We ran PET-OMat-S (machine-learned potential) on aluminium antimonide (AlSb) in Pmmn and found that its volume is 24 Å³ per atom. As measured, AlSb (F-43m) has a volume of 28.86 Å³/atom (diffraction).
We ran SevenNet-0 (machine-learned potential) on Cu2NiSn in Amm2 and found that its volume is 14 Å³ per atom. In experiments on Cu2NiSn (Fm-3m), the volume is 13.26 Å³/atom (diffraction).